DFT results

crystal, symmetry, case, theory, mean atomic volume [A^3/atom], measured
rhombohedral Hf₃S₃Se₂Te, R3, -, r²SCAN+D3(BJ), 25, -
orthorhombic TiWB₂, Amm2, -, OFR2, 10, -
tetragonal Pt₅Li, P4/mmm, -, rev-vdW-DF2, 15, -
AlB2-type ZrB2, P6/mmm, -0.8% uniaxial strain along [1-100], SevenNet-l3i5 (machine-learned potential), 10, unstrained ZrB2 (P6/mmm): volume 10.18 Å³/atom (diffraction)
tetragonal LaIrGa₃, I4mm, -, mBEEF, 20, -
beta-rubidium silanide, -, -, r²SCAN+SOC, 18, -
GeSi3, R3m, +0.8% biaxial strain in the (0001) plane, Tersoff (force field), 21, -
MgCdGe2As4, I-4, at 3 GPa, PET-OMat-S (machine-learned potential), 25, -
trigonal Hf₂TiTe₆, P3̄m1, "(0001) biaxial strain, ε = -2%", rVV10, 29, -
RbPbIrH6, F-43m, -, vdW-DF-cx, 13, -
tetragonal Pb₂Ag₂SeTeF₂, P4mm, -, PBEsol, 21, -
NbCu5, F-43m, at 6 GPa, PET-OMat-S (machine-learned potential), 13, -